Relaxed structures from a DFT study of interstitial N in La2O3 (Ia-3)

They can include metastable forms and reference structures, such as a clean host or a free molecule. Learned potentials proposed many of the starting structures, and made any amorphous part.

A periodic cell (La32NO48, charge -2, net moment 1 μB), relaxed in HSE06:
81
Lattice="0 0 -11.3787 0 11.3787 0 11.3787 0 0" pbc="T T T"
La 0.127 0.126 -11.242
La 2.735 3.066 -11.239
O 4.33 1.5 -10.324
O 7.262 4.239 -10.228
O 1.586 7.163 -10.245
O 9.796 9.924 -10.185
O 10.03 1.613 -9.899
O 1.066 4.332 -9.883
O 6.83 7.291 -9.923
O 4.533 9.81 -9.939
O 7.158 1.137 -9.805
N 1.546 1.534 -9.844
O 4.202 4.52 -9.773
O 9.885 6.863 -9.818
O 1.477 10.04 -9.759
La 5.71 2.834 -8.894
La 11.365 8.525 -8.864
La 3.102 0.118 -8.673
La 8.851 0.009 -8.54
La 2.491 5.71 -8.545
La 8.198 5.696 -8.541
La 0.109 2.765 -8.334
La 5.652 8.559 -8.199
O 9.893 4.589 -7.267
O 4.227 6.855 -7.262
O 7.135 10.21 -7.276
O 4.527 1.603 -7.181
O 6.858 4.117 -7.157
O 1.479 1.079 -7.132
O 1.158 7.265 -7.138
O 10.199 9.777 -7.135
O 9.8 1.451 -6.851
O 1.607 4.212 -6.859
O 7.26 7.157 -6.849
O 4.124 9.886 -6.797
La 11.37 0.002 -5.688
La 2.833 2.49 -5.699
La 8.563 3.18 -5.732
La 0.001 5.662 -5.71
La 5.684 5.681 -5.697
La 2.845 8.2 -5.686
La 8.526 8.862 -5.69
La 5.668 11.376 -5.721
O 7.288 1.463 -4.548
O 4.11 4.219 -4.529
O 9.794 7.147 -4.542
O 1.57 9.893 -4.522
O 1.146 1.584 -4.236
O 10.213 4.106 -4.243
O 4.535 7.256 -4.223
O 6.843 9.793 -4.238
O 4.235 1.156 -4.125
O 7.153 4.533 -4.116
O 1.46 6.834 -4.082
O 9.905 10.196 -4.093
La 5.687 2.838 -3.184
La 0.004 8.542 -3.168
La 8.223 0.007 -2.853
La 8.862 5.693 -2.858
La 2.514 11.369 -2.857
La 3.177 5.644 -2.817
La 0.008 2.843 -2.525
La 5.694 8.522 -2.523
O 9.928 1.198 -1.588
O 1.451 4.523 -1.567
O 7.142 6.835 -1.586
O 4.248 10.198 -1.614
O 6.867 1.567 -1.502
O 4.56 4.1 -1.472
O 10.186 7.306 -1.487
O 1.196 9.799 -1.459
O 1.615 1.482 -1.314
O 9.781 4.25 -1.184
O 4.104 7.133 -1.17
O 7.306 9.899 -1.202
La 8.526 2.516 -0.021
La 0.002 5.723 -0.021
La 5.658 5.667 -0.003
La 8.536 8.219 0
La 2.841 8.855 -0.001
La 5.723 11.366 -0.016

A periodic cell (La32NO48, charge -3), relaxed in HSE06:
81
Lattice="0 0 -11.3787 0 11.3787 0 11.3787 0 0" pbc="T T T"
La 8.536 8.223 -11.371
La 0.181 0.182 -11.202
La 2.677 3.001 -11.207
O 4.345 1.509 -10.329
O 1.584 7.154 -10.251
O 7.265 4.243 -10.226
O 9.779 9.908 -10.161
N 1.516 1.516 -9.869
O 10.002 1.621 -9.907
O 1.054 4.345 -9.875
O 6.832 7.303 -9.922
O 4.532 9.799 -9.948
O 7.154 1.133 -9.8
O 4.213 4.533 -9.76
O 9.882 6.857 -9.825
O 1.478 10.003 -9.763
La 5.697 2.834 -8.895
La 11.356 8.518 -8.867
La 3.001 0.178 -8.707
La 2.489 5.698 -8.551
La 8.849 0.004 -8.545
La 8.193 5.705 -8.538
La 0.176 2.677 -8.383
La 5.64 8.576 -8.2
O 4.225 6.857 -7.267
O 7.136 10.216 -7.276
O 4.532 1.625 -7.171
O 6.857 4.119 -7.16
O 9.855 4.641 -7.231
O 1.158 7.265 -7.142
O 10.2 9.77 -7.127
O 1.508 1.055 -7.04
O 9.797 1.437 -6.852
O 1.624 4.214 -6.852
O 7.251 7.165 -6.842
O 4.155 9.854 -6.743
La 5.66 0.004 -5.729
La 11.359 0.005 -5.665
La 2.834 2.489 -5.687
La 8.574 3.187 -5.743
La 0.003 5.655 -5.724
La 5.679 5.679 -5.705
La 2.846 8.194 -5.681
La 8.526 8.861 -5.69
O 7.302 1.463 -4.551
O 4.118 4.225 -4.527
O 9.791 7.148 -4.537
O 1.56 9.882 -4.528
O 1.132 1.584 -4.23
O 10.215 4.109 -4.248
O 4.544 7.252 -4.22
O 6.847 9.791 -4.237
O 4.242 1.159 -4.119
O 7.163 4.544 -4.131
O 1.463 6.832 -4.082
O 9.899 10.183 -4.076
La 5.702 2.846 -3.19
La 0.014 8.535 -3.161
La 8.861 5.695 -2.858
La 2.517 11.357 -2.868
La 8.223 0.013 -2.848
La 3.186 5.641 -2.809
La 0.004 2.841 -2.535
La 5.694 8.526 -2.523
O 9.909 1.224 -1.605
O 1.437 4.532 -1.586
O 7.147 6.847 -1.593
O 4.257 10.201 -1.614
O 6.857 1.56 -1.503
O 4.64 4.154 -1.529
O 10.184 7.309 -1.485
O 1.224 9.78 -1.475
O 1.621 1.478 -1.381
O 9.77 4.258 -1.183
O 4.109 7.137 -1.168
O 7.308 9.899 -1.2
La 8.516 2.517 -0.028
La 0.005 5.719 -0.025
La 5.655 5.66 -0.002
La 2.839 8.849 -0.001
La 5.72 11.36 -0.001

A periodic cell (La32NO48, charge +1), relaxed in HSE06 with forces of up to 0.19 eV/Å left:
81
Lattice="0 0 -11.3787 0 11.3787 0 11.3787 0 0" pbc="T T T"
O 4.162 1.516 -10.311
O 7.253 4.246 -10.237
O 1.562 7.285 -10.18
O 9.779 9.927 -10.224
O 10.149 1.633 -9.95
O 4.517 9.763 -9.957
O 1.117 4.157 -9.939
O 6.846 7.269 -9.927
O 7.124 1.167 -9.816
O 4.197 4.561 -9.815
O 9.909 6.871 -9.773
O 1.171 10.748 -9.353
La 5.695 2.892 -8.904
La 11.288 8.544 -8.776
La 3.477 0 -8.529
La 2.473 5.702 -8.544
La 8.185 5.698 -8.543
La 8.809 11.372 -8.543
La 11.288 2.893 -8.274
La 5.697 8.494 -8.189
N 1.277 10.893 -7.922
O 1.363 0.944 -7.607
O 9.896 4.53 -7.293
O 4.184 6.838 -7.283
O 7.109 10.222 -7.281
O 6.846 4.108 -7.17
O 4.548 1.618 -7.138
O 1.112 7.242 -7.144
O 10.02 9.688 -7.124
O 9.787 1.444 -6.881
O 1.555 4.131 -6.893
O 7.231 7.126 -6.856
O 4.212 9.882 -6.793
La 2.867 2.526 -5.664
La 8.521 3.17 -5.7
La 5.656 5.673 -5.712
La 11.367 5.666 -5.679
La 2.824 8.23 -5.714
La 8.469 8.809 -5.658
La 11.307 11.265 -5.73
La 5.723 11.374 -5.652
O 4.052 4.197 -4.552
O 7.284 1.47 -4.516
O 9.798 7.129 -4.516
O 1.552 9.9 -4.496
O 1.149 1.566 -4.316
O 10.19 4.099 -4.235
O 4.512 7.265 -4.244
O 6.841 9.814 -4.205
O 4.205 1.176 -4.096
O 7.12 4.528 -4.122
O 1.449 6.847 -4.116
O 9.913 10.189 -4.11
La 5.684 2.85 -3.173
La 11.367 8.515 -3.162
La 2.477 0.007 -2.857
La 8.214 0.003 -2.857
La 3.156 5.692 -2.87
La 8.841 5.686 -2.851
La 11.373 2.864 -2.544
La 5.69 8.534 -2.546
O 9.915 1.177 -1.584
O 1.445 4.551 -1.607
O 7.126 6.857 -1.596
O 4.214 10.203 -1.62
O 6.852 1.588 -1.488
O 4.514 4.126 -1.481
O 10.188 7.279 -1.465
O 1.154 9.799 -1.368
O 1.549 1.483 -1.191
O 9.803 4.246 -1.171
O 4.064 7.176 -1.172
O 7.276 9.925 -1.185
La 5.702 0.022 -0.064
La 2.9 8.822 -0.072
La 11.304 0.072 -0.031
La 8.507 2.551 -0.028
La 2.828 3.195 -0.014
La 5.677 5.701 -0.013
La 11.37 5.737 -0.016
La 8.52 8.215 -0.006

A periodic cell (La32NO48, charge +3), relaxed in DD-RSH-CAM:
81
Lattice="0 0 -11.3787 0 11.3787 0 11.3787 0 0" pbc="T T T"
O 4.174 1.47 -10.238
O 7.244 4.225 -10.229
O 1.542 7.303 -10.156
O 9.86 9.884 -10.197
O 10.209 1.634 -10.002
O 1.137 4.182 -9.936
O 6.835 7.268 -9.916
O 4.486 9.791 -9.932
O 7.164 1.161 -9.805
O 4.209 4.533 -9.816
O 9.876 6.786 -9.788
O 1.204 10.645 -9.265
La 5.72 2.893 -8.895
La 11.21 8.326 -8.784
N 0.528 0.001 -8.538
La 3.596 0 -8.533
La 8.913 0.002 -8.536
La 2.509 5.691 -8.534
La 8.129 5.688 -8.536
La 11.209 3.052 -8.286
La 5.718 8.488 -8.174
O 1.201 0.729 -7.802
O 9.876 4.594 -7.281
O 4.211 6.844 -7.252
O 7.167 10.218 -7.267
O 6.833 4.113 -7.152
O 4.485 1.59 -7.137
O 1.134 7.197 -7.132
O 10.208 9.749 -7.068
O 9.859 1.494 -6.872
O 1.544 4.075 -6.915
O 7.246 7.154 -6.844
O 4.176 9.91 -6.83
La 8.509 3.185 -5.679
La 5.684 5.696 -5.678
La 2.832 8.193 -5.685
La 8.506 8.825 -5.671
La 2.93 2.593 -5.584
La 0.002 5.666 -5.637
La 5.742 11.37 -5.636
La 11.215 11.335 -5.491
O 7.285 1.46 -4.523
O 4.084 4.214 -4.521
O 9.822 7.139 -4.516
O 1.532 9.931 -4.506
O 1.188 1.59 -4.317
O 10.195 4.104 -4.23
O 4.51 7.268 -4.228
O 6.857 9.803 -4.225
O 4.24 1.192 -4.081
O 7.137 4.522 -4.108
O 1.466 6.845 -4.098
O 9.902 10.2 -4.043
La 0.005 8.483 -3.151
La 5.71 2.856 -3.145
La 2.521 0.001 -2.844
La 8.16 0 -2.844
La 3.181 5.689 -2.846
La 8.848 5.692 -2.848
La 0.01 2.899 -2.538
La 5.714 8.521 -2.546
O 9.903 1.181 -1.652
O 1.466 4.537 -1.592
O 7.137 6.855 -1.581
O 4.24 10.184 -1.612
O 6.858 1.579 -1.466
O 4.511 4.113 -1.462
O 10.196 7.273 -1.461
O 1.187 9.789 -1.372
O 1.531 1.447 -1.183
O 9.82 4.241 -1.18
O 4.083 7.165 -1.171
O 7.285 9.919 -1.167
La 11.211 0.046 -0.2
La 5.74 0.011 -0.058
La 0 5.71 -0.053
La 2.931 8.785 -0.105
La 8.509 2.553 -0.017
La 2.832 3.186 -0.009
La 5.682 5.686 -0.009
La 8.509 8.195 -0.014

A periodic cell (La32NO48, charge +2, net moment 1 μB), relaxed in DD-RSH-CAM with forces of up to 0.22 eV/Å left:
81
Lattice="0 0 -11.3787 0 11.3787 0 11.3787 0 0" pbc="T T T"
O 4.184 1.492 -10.277
O 7.255 4.24 -10.231
O 1.554 7.292 -10.173
O 9.826 9.913 -10.203
O 10.158 1.623 -9.958
O 4.496 9.785 -9.958
O 1.125 4.169 -9.943
O 6.839 7.269 -9.927
O 7.136 1.164 -9.815
O 4.204 4.552 -9.82
O 9.9 6.849 -9.773
O 1.204 10.781 -9.288
La 5.714 2.903 -8.908
La 11.254 8.455 -8.783
La 3.565 0.024 -8.563
La 2.479 5.696 -8.54
La 8.161 5.701 -8.538
La 8.833 11.365 -8.533
La 11.255 2.957 -8.284
La 5.694 8.489 -8.186
N 1.035 11.056 -8.004
O 1.364 0.942 -7.721
O 9.882 4.548 -7.288
O 4.188 6.842 -7.269
O 7.1 10.221 -7.277
O 4.518 1.602 -7.151
O 6.845 4.11 -7.167
O 1.122 7.229 -7.137
O 10.042 9.689 -7.107
O 9.826 1.45 -6.882
O 1.545 4.117 -6.898
O 7.221 7.136 -6.855
O 4.163 9.905 -6.836
La 8.516 3.174 -5.691
La 5.661 5.673 -5.704
La 11.368 5.668 -5.666
La 2.826 8.205 -5.694
La 8.475 8.807 -5.669
La 2.885 2.547 -5.636
La 11.265 11.278 -5.628
La 5.715 11.362 -5.641
O 7.275 1.46 -4.527
O 4.059 4.195 -4.544
O 9.803 7.131 -4.507
O 1.537 9.905 -4.496
O 1.155 1.564 -4.323
O 10.19 4.1 -4.233
O 4.514 7.259 -4.241
O 6.844 9.812 -4.214
O 4.21 1.184 -4.094
O 7.126 4.521 -4.124
O 1.454 6.842 -4.109
O 9.913 10.195 -4.094
La 5.693 2.85 -3.172
La 11.374 8.495 -3.16
La 2.487 -0.001 -2.852
La 8.193 0.004 -2.86
La 3.171 5.687 -2.864
La 8.846 5.681 -2.847
La 11.377 2.878 -2.536
La 5.699 8.528 -2.549
O 9.916 1.174 -1.597
O 1.458 4.543 -1.597
O 7.133 6.862 -1.59
O 4.228 10.193 -1.621
O 6.861 1.582 -1.488
O 4.513 4.119 -1.477
O 10.187 7.274 -1.46
O 1.173 9.798 -1.359
O 1.546 1.472 -1.19
O 9.813 4.239 -1.173
O 4.076 7.168 -1.177
O 7.286 9.923 -1.186
La 5.732 0.018 -0.079
La 11.271 0.077 -0.08
La 2.917 8.799 -0.099
La 8.509 2.543 -0.022
La 2.832 3.198 -0.014
La 5.685 5.692 -0.019
La 11.374 5.724 -0.033
La 8.516 8.208 -0.008

A periodic cell (La32NO48, charge +1, net moment 2 μB), relaxed in DD-RSH-CAM with forces of up to 0.21 eV/Å left:
81
Lattice="0 0 -11.3787 0 11.3787 0 11.3787 0 0" pbc="T T T"
La 0.003 0.009 -11.368
La 2.87 3.202 -11.367
La 5.708 5.703 -11.372
La 8.536 8.208 -11.377
La 2.862 8.861 -11.367
La 8.505 2.494 -11.343
La 0.021 5.755 -11.325
O 4.125 1.464 -10.236
O 7.27 4.231 -10.193
O 1.6 7.169 -10.2
O 9.82 9.922 -10.241
O 10.225 1.578 -9.91
O 1.17 4.114 -9.905
O 6.873 7.26 -9.909
O 4.543 9.789 -9.932
O 7.154 1.16 -9.817
O 4.234 4.532 -9.793
O 9.931 6.861 -9.779
O 1.478 10.227 -9.782
La 5.725 2.864 -8.891
La 0.014 8.512 -8.9
La 3.222 11.36 -8.563
La 8.839 11.365 -8.572
La 2.525 5.699 -8.522
La 8.222 5.671 -8.517
La 0.02 2.82 -8.185
La 5.7 8.514 -8.203
O 4.244 6.841 -7.254
O 7.142 10.2 -7.269
O 1.518 1.15 -7.242
O 4.603 1.58 -7.196
O 9.951 4.487 -7.226
O 10.158 9.703 -7.219
O 6.9 4.078 -7.13
O 1.18 7.298 -7.137
O 9.822 1.375 -6.912
O 1.633 4.227 -6.861
O 7.281 7.129 -6.86
O 4.125 9.908 -6.863
La -0.001 11.115 -5.938
La 3.05 2.586 -5.849
La 8.598 3.148 -5.651
La 0.028 5.687 -5.659
La 5.743 5.684 -5.682
La 2.889 8.183 -5.683
La 8.506 8.834 -5.682
La 5.715 11.348 -5.689
O 4.159 4.233 -4.556
O 7.276 1.45 -4.516
O 9.812 7.149 -4.524
O 1.609 9.969 -4.524
N 1.101 1.812 -4.343
O 4.169 1.193 -4.154
O 11.299 1.507 -4.233
O 4.562 7.262 -4.215
O 6.858 9.798 -4.223
O 9.932 10.157 -4.185
O 10.247 4.176 -4.134
O 7.189 4.506 -4.099
O 1.491 6.873 -4.101
La 5.706 2.84 -3.181
La 0.012 8.539 -3.183
La 8.247 0.008 -2.863
La 3.21 5.699 -2.838
La 8.87 5.732 -2.845
La 2.576 11.322 -2.784
La 5.713 8.531 -2.505
La 11.274 3.019 -2.256
O 7.155 6.873 -1.577
O 4.222 10.229 -1.598
O 9.884 1.195 -1.499
O 6.851 1.572 -1.472
O 4.54 4.119 -1.466
O 1.479 4.605 -1.514
O 10.225 7.306 -1.454
O 1.201 9.809 -1.459
O 1.58 1.496 -1.241
O 4.123 7.163 -1.16
O 7.289 9.927 -1.18
O 9.771 4.282 -1.075
La 5.71 0.004 -0.018

A periodic cell (La32NO48, net moment 1 μB), relaxed in DD-RSH-CAM with forces of up to 0.43 eV/Å left:
81
Lattice="0 0 -11.3787 0 11.3787 0 11.3787 0 0" pbc="T T T"
La 2.883 3.191 -11.375
La 0.074 5.751 -11.358
La 8.577 8.218 -11.377
La 2.891 8.856 -11.369
La 5.687 11.344 -11.358
La 0.055 11.374 -11.358
La 8.49 2.357 -11.256
O 4.111 1.461 -10.189
O 1.597 7.149 -10.236
O 9.844 9.915 -10.191
O 7.301 4.172 -10.142
O 1.209 4.131 -9.917
O 6.908 7.242 -9.92
O 4.54 9.767 -9.89
O 10.293 1.53 -9.848
O 4.274 4.527 -9.804
O 9.967 6.853 -9.805
O 1.505 10.197 -9.775
O 7.154 1.107 -9.733
La 0.039 8.533 -8.854
La 5.707 2.844 -8.839
La 2.561 5.697 -8.543
La 8.241 5.673 -8.526
La 3.22 11.372 -8.508
La 8.934 11.361 -8.483
La 0.059 2.849 -8.182
La 5.743 8.53 -8.19
O 9.976 4.526 -7.262
O 4.265 6.875 -7.287
O 1.518 1.169 -7.239
O 6.894 4.102 -7.152
O 1.232 7.282 -7.157
O 7.206 10.216 -7.243
O 4.559 1.584 -7.118
O 10.274 9.816 -7.139
O 1.668 4.235 -6.858
O 7.32 7.158 -6.851
O 9.857 1.47 -6.825
O 4.174 9.925 -6.832
La 0.048 0.021 -5.672
La 5.74 0.014 -5.666
La 2.912 2.521 -5.659
La 8.59 3.209 -5.679
La 0.079 5.696 -5.695
La 5.724 5.685 -5.707
La 2.91 8.208 -5.684
La 8.579 8.895 -5.689
O 9.903 7.219 -4.611
O 7.334 1.486 -4.497
O 4.164 4.229 -4.503
O 1.648 9.944 -4.517
O 1.202 1.608 -4.187
O 10.277 4.154 -4.208
O 7.188 4.594 -4.206
O 4.564 7.264 -4.22
O 6.9 9.807 -4.206
O 4.293 1.185 -4.078
O 1.525 6.871 -4.107
O 9.97 10.238 -4.1
La 0.071 8.57 -3.182
La 5.801 2.873 -3.145
La 8.878 5.842 -2.962
La 2.575 0.01 -2.822
La 3.227 5.689 -2.839
La 8.229 11.373 -2.815
La 0.053 2.804 -2.532
La 5.718 8.536 -2.502
O 8.486 3.948 -1.603
O 1.451 4.51 -1.584
O 7.196 6.913 -1.598
O 4.25 10.196 -1.558
O 9.958 1.159 -1.539
O 4.564 4.104 -1.46
O 10.266 7.337 -1.477
O 1.228 9.81 -1.451
O 6.81 1.466 -1.436
O 1.618 1.471 -1.165
O 4.161 7.13 -1.15
N 9.656 4.312 -1.088
O 7.296 9.91 -1.136
La 5.791 5.64 -0.026

A periodic cell (La32NO48, charge -1), relaxed in DD-RSH-CAM with forces of up to 0.32 eV/Å left:
81
Lattice="0 0 -11.3787 0 11.3787 0 11.3787 0 0" pbc="T T T"
La 8.528 2.508 -11.364
La 0.012 5.725 -11.377
O 4.137 1.481 -10.228
O 7.264 4.252 -10.203
O 1.587 7.172 -10.222
O 9.804 9.922 -10.222
O 10.221 1.594 -9.898
O 1.163 4.136 -9.921
O 6.868 7.282 -9.926
O 4.546 9.8 -9.938
O 7.159 1.171 -9.804
O 4.24 4.545 -9.798
O 9.919 6.871 -9.8
O 1.48 10.213 -9.804
La 5.7 2.853 -8.878
La 0.01 8.546 -8.881
La 3.21 0.008 -8.558
La 8.881 0.005 -8.543
La 2.517 5.705 -8.542
La 8.209 5.697 -8.535
La 0.025 2.848 -8.205
La 5.701 8.543 -8.207
O 1.498 1.169 -7.367
O 9.931 4.532 -7.263
O 4.245 6.856 -7.286
O 7.165 10.212 -7.287
O 4.573 1.572 -7.182
O 6.875 4.107 -7.153
O 1.171 7.277 -7.158
O 10.205 9.786 -7.184
O 9.805 1.466 -6.873
O 1.612 4.251 -6.889
O 7.272 7.144 -6.872
O 4.13 9.914 -6.87
La 5.709 0.001 -5.69
La 2.879 2.507 -5.712
La 8.561 3.186 -5.685
La 0.03 5.671 -5.679
La 5.704 5.688 -5.697
La 2.863 8.195 -5.696
La 8.546 8.866 -5.698
La 0.029 11.371 -5.742
O 1.626 9.884 -4.571
O 7.312 1.466 -4.527
O 4.144 4.24 -4.539
O 9.816 7.133 -4.546
N 1.256 1.719 -4.306
O 10.191 4.142 -4.201
O 4.549 7.272 -4.232
O 6.851 9.8 -4.235
O 4.293 1.16 -4.129
O 7.164 4.536 -4.117
O 1.484 6.844 -4.118
O 9.863 10.108 -4.132
O 0.275 0.906 -3.623
La 5.707 2.84 -3.195
La 0.013 8.552 -3.208
La 2.464 0.049 -2.874
La 8.252 0.008 -2.858
La 3.2 5.684 -2.854
La 8.872 5.715 -2.855
La 11.346 2.901 -2.453
La 5.689 8.56 -2.517
O 7.152 6.876 -1.586
O 4.227 10.227 -1.587
O 9.836 1.169 -1.46
O 6.846 1.59 -1.473
O 4.548 4.121 -1.472
O 1.49 4.591 -1.547
O 10.215 7.295 -1.475
O 1.158 9.792 -1.463
O 4.116 7.162 -1.172
O 7.284 9.929 -1.181
O 1.599 1.505 -1.085
O 9.78 4.268 -1.14
La 0.007 0.022 -0.015
La 5.694 0.014 -0.031
La 2.853 3.207 -0.001
La 5.698 5.707 -0.007
La 8.541 8.214 -0.011
La 2.847 8.892 -0.024

A periodic cell (La32NO48, charge -2, net moment 1 μB), relaxed in DD-RSH-CAM:
81
Lattice="0 0 -11.3787 0 11.3787 0 11.3787 0 0" pbc="T T T"
La 0.123 0.121 -11.244
La 2.733 3.077 -11.238
O 4.328 1.502 -10.324
O 7.259 4.239 -10.222
O 1.583 7.161 -10.242
O 9.796 9.921 -10.178
O 10.026 1.612 -9.901
O 1.068 4.331 -9.884
O 6.835 7.287 -9.922
O 4.528 9.813 -9.937
O 7.156 1.141 -9.806
N 1.541 1.529 -9.85
O 4.201 4.519 -9.777
O 9.885 6.864 -9.824
O 1.473 10.035 -9.759
La 5.708 2.836 -8.9
La 11.362 8.522 -8.866
La 3.109 0.121 -8.677
La 8.856 0.009 -8.542
La 2.485 5.708 -8.545
La 8.195 5.697 -8.539
La 0.111 2.761 -8.328
La 5.655 8.559 -8.193
O 9.888 4.59 -7.257
O 4.227 6.859 -7.262
O 7.136 10.211 -7.273
O 4.525 1.599 -7.184
O 6.863 4.117 -7.156
O 1.479 1.079 -7.132
O 1.164 7.261 -7.14
O 10.197 9.782 -7.135
O 9.802 1.453 -6.854
O 1.603 4.209 -6.862
O 7.257 7.158 -6.85
O 4.136 9.878 -6.792
La 11.37 0.003 -5.687
La 2.833 2.482 -5.701
La 8.563 3.187 -5.728
La 0.001 5.664 -5.713
La 5.682 5.68 -5.698
La 2.847 8.197 -5.684
La 8.527 8.867 -5.691
La 5.666 11.374 -5.718
O 7.286 1.464 -4.543
O 4.111 4.218 -4.526
O 9.796 7.148 -4.537
O 1.566 9.893 -4.52
O 1.15 1.581 -4.236
O 10.214 4.109 -4.242
O 4.533 7.253 -4.222
O 6.849 9.795 -4.236
O 4.234 1.162 -4.128
O 7.154 4.531 -4.119
O 1.461 6.839 -4.085
O 9.903 10.192 -4.094
La 5.688 2.84 -3.187
La 0.004 8.543 -3.173
La 8.218 0.006 -2.852
La 8.866 5.693 -2.857
La 2.511 11.367 -2.859
La 3.183 5.646 -2.818
La 0.009 2.839 -2.518
La 5.693 8.523 -2.519
O 9.925 1.205 -1.585
O 1.454 4.52 -1.565
O 7.143 6.841 -1.585
O 4.249 10.197 -1.609
O 6.867 1.562 -1.502
O 4.563 4.112 -1.48
O 10.182 7.306 -1.488
O 1.203 9.802 -1.461
O 1.614 1.479 -1.314
O 9.785 4.249 -1.187
O 4.106 7.134 -1.17
O 7.305 9.897 -1.205
La 8.522 2.513 -0.023
La 0.002 5.724 -0.023
La 5.661 5.665 -0.005
La 8.535 8.212 0.001
La 2.837 8.861 0
La 5.724 11.366 -0.016

A periodic cell (La32NO48, charge -3), relaxed in DD-RSH-CAM:
81
Lattice="0 0 -11.3787 0 11.3787 0 11.3787 0 0" pbc="T T T"
La 8.536 8.217 -11.372
La 0.183 0.184 -11.2
La 2.665 3.001 -11.201
O 4.343 1.512 -10.331
O 7.258 4.24 -10.221
O 1.582 7.152 -10.249
O 9.781 9.907 -10.151
N 1.512 1.513 -9.872
O 9.999 1.618 -9.912
O 1.053 4.344 -9.873
O 6.839 7.302 -9.92
O 4.527 9.802 -9.944
O 7.152 1.136 -9.802
O 4.209 4.528 -9.764
O 9.882 6.858 -9.829
O 1.472 10 -9.766
La 5.694 2.835 -8.9
La 11.353 8.513 -8.869
La 3 0.184 -8.719
La 8.855 0.004 -8.546
La 2.484 5.695 -8.549
La 8.187 5.705 -8.536
La 0.184 2.666 -8.384
La 5.64 8.575 -8.189
O 4.225 6.857 -7.263
O 7.136 10.217 -7.274
O 4.527 1.62 -7.175
O 6.857 4.121 -7.159
O 9.844 4.655 -7.216
O 1.163 7.259 -7.144
O 10.198 9.773 -7.126
O 1.512 1.053 -7.041
O 9.802 1.44 -6.857
O 1.62 4.209 -6.856
O 7.249 7.169 -6.844
O 4.168 9.844 -6.729
La 5.659 0.002 -5.728
La 11.358 0.006 -5.666
La 2.835 2.484 -5.69
La 8.576 3.196 -5.745
La 0.001 5.657 -5.726
La 5.681 5.682 -5.702
La 2.848 8.188 -5.679
La 8.525 8.867 -5.687
O 7.303 1.464 -4.546
O 4.12 4.225 -4.527
O 9.794 7.151 -4.534
O 1.554 9.883 -4.527
O 1.136 1.582 -4.232
O 10.216 4.11 -4.248
O 4.54 7.249 -4.216
O 6.851 9.794 -4.233
O 4.239 1.163 -4.125
O 7.169 4.54 -4.136
O 1.463 6.839 -4.082
O 9.898 10.184 -4.077
La 5.705 2.848 -3.197
La 0.011 8.537 -3.167
La 8.867 5.697 -2.859
La 2.515 11.353 -2.871
La 8.217 0.012 -2.848
La 3.195 5.641 -2.809
La 0.004 2.838 -2.53
La 5.697 8.525 -2.517
O 9.906 1.233 -1.603
O 1.439 4.527 -1.583
O 7.151 6.851 -1.59
O 4.258 10.199 -1.612
O 6.858 1.556 -1.502
O 4.655 4.169 -1.541
O 10.183 7.308 -1.487
O 1.232 9.782 -1.477
O 1.618 1.473 -1.385
O 9.772 4.259 -1.186
O 4.109 7.137 -1.168
O 7.308 9.898 -1.201
La 8.513 2.515 -0.031
La 0.005 5.719 -0.026
La 5.656 5.66 -0.004
La 2.838 8.855 -0.002
La 5.718 11.358 -0.001

A periodic cell (La32NO48, charge +1), relaxed in DD-RSH-CAM with forces of up to 0.34 eV/Å left:
81
Lattice="0 0 -11.3787 0 11.3787 0 11.3787 0 0" pbc="T T T"
O 4.164 1.515 -10.304
O 7.247 4.245 -10.233
O 1.554 7.286 -10.179
O 9.787 9.926 -10.22
O 10.142 1.636 -9.954
O 4.499 9.771 -9.955
O 1.125 4.159 -9.94
O 6.849 7.266 -9.928
O 7.125 1.168 -9.816
O 4.195 4.559 -9.82
O 9.907 6.879 -9.775
O 1.163 10.764 -9.336
La 5.692 2.889 -8.91
La 11.285 8.543 -8.774
La 2.469 5.706 -8.543
La 8.181 5.697 -8.543
La 3.46 11.373 -8.519
La 8.816 11.37 -8.54
La 11.282 2.897 -8.275
La 5.697 8.495 -8.185
N 1.257 10.912 -7.916
O 1.358 0.949 -7.607
O 9.894 4.525 -7.289
O 4.186 6.84 -7.277
O 7.108 10.222 -7.281
O 6.847 4.11 -7.171
O 4.536 1.607 -7.141
O 1.117 7.243 -7.143
O 10.016 9.687 -7.125
O 9.793 1.445 -6.886
O 1.549 4.134 -6.896
O 7.227 7.127 -6.86
O 4.215 9.874 -6.794
La 2.873 2.53 -5.658
La 8.518 3.173 -5.698
La 5.659 5.672 -5.711
La 11.369 5.673 -5.68
La 2.825 8.222 -5.71
La 8.474 8.815 -5.665
La 11.309 11.258 -5.734
La 5.721 11.367 -5.654
O 4.058 4.195 -4.551
O 7.282 1.466 -4.514
O 9.802 7.131 -4.512
O 1.55 9.897 -4.488
O 1.16 1.563 -4.319
O 10.189 4.104 -4.239
O 4.51 7.257 -4.243
O 6.845 9.815 -4.206
O 4.211 1.181 -4.098
O 7.124 4.523 -4.125
O 1.449 6.849 -4.115
O 9.914 10.187 -4.116
La 5.687 2.849 -3.178
La 11.367 8.517 -3.169
La 2.481 0.007 -2.859
La 8.21 0.001 -2.857
La 3.162 5.689 -2.873
La 8.849 5.686 -2.852
La 11.373 2.868 -2.54
La 5.692 8.533 -2.544
O 9.916 1.179 -1.581
O 1.447 4.549 -1.603
O 7.129 6.859 -1.594
O 4.22 10.198 -1.618
O 6.855 1.584 -1.49
O 4.514 4.13 -1.483
O 10.189 7.275 -1.463
O 1.166 9.807 -1.362
O 1.544 1.484 -1.198
O 9.804 4.245 -1.176
O 4.069 7.171 -1.177
O 7.273 9.924 -1.189
La 5.704 0.028 -0.063
La 2.91 8.809 -0.084
La 11.299 0.081 -0.033
La 8.505 2.546 -0.023
La 2.834 3.198 -0.017
La 5.68 5.698 -0.014
La 11.366 5.729 -0.014
La 8.518 8.213 -0.007
